First-principles data

We ran HSEsol on a (11-20)-oriented GaInPAs surface in P3m1 (film thickness 8.1 Å) and found that its ionization potential is 5.65 eV. We ran PBE on the (100) surface of Co2NiSi6 in I4/mmm (3.8 Å film) (remark: doubtful: it includes the strain energy of another functional's geometry) and found that its specific surface energy is 1.52 J/m². When a (11-20)-oriented PbSrF4 surface in R-3m (film thickness 4.2 Å) is calculated with PET-MAD-S 1.6+D3(BJ) (machine-learned potential), the specific surface energy is 0.49 J/m². When a (1 1 1)-oriented delta-TiH2 surface (film thickness 17.9 Å) is calculated with PBE, the geometric slab thickness excluding atomic radii is 17.07 Å and the smallest interatomic separation is 1.893 Å. When LaScTaNbO8 in C2 is calculated with MACE-MPA-0 (machine-learned potential), the average volume per atom is 12.8 Å³ per atom. We ran revPBE+D3 on Hg5Se2Te3 in Imm2 (remark: doubtful: it includes the strain energy of another functional's geometry) and found that its ΔE_f is -0.12 eV atom⁻¹. We ran PBE on a (10-10)-oriented wurtzite HgTe surface (film thickness 4.0 Å) and found that its ionization potential is 4.96 eV. Experiment gives HgTe (F-43m) an ionisation energy of 5.5 eV (photoelectric threshold). When a (10-10)-oriented hcp Cd surface (film thickness 12.7 Å) is calculated with PBE+D3, the workfunction is 3.85 eV. As measured, Cd (P63/mmc) has a work function of 4.1 eV (average value). When Sn2Ca9GeO3 in P-3m1 is calculated with revTPSS (remark: doubtful: it includes the strain energy of another functional's geometry), the ΔE_f is -1.67 eV atom⁻¹. We ran r2SCAN on NaCl-type SnS and found that its a-axis lattice constant is 5.804 Å, its mass per unit volume is 5.122 g/cm^3, its mean nearest-neighbor separation is 2.902 Å and its average distance between Sn and its 6 nearest neighbours is 2.902 Å. Experimentally, it has a = 5.8 Å (diffraction). Experimentally, SnS (Pnma) has a density of 5.08 g/cm³ (288 to 298 K). When carbon replacing nitrogen (site 1 of 6) in Ga5InN6 in P3m1 (1 of 18 replaced) is calculated with PBE (remark: doubtful), the energy of substitution is 3.14 eV. When chlorine replacing tellurium (next to 3 Cd and 1 Mg) in CdMgTe2 in P3m1 (1 of 18 replaced) is calculated with PBE, the a-axis lattice constant is 4.649 Å, the unit-cell parameter c is 7.572 Å, the ⟨d_NN⟩ (dopant site, 4-fold coordination) is 2.870 Å and the volume change per atom is 0.189 %.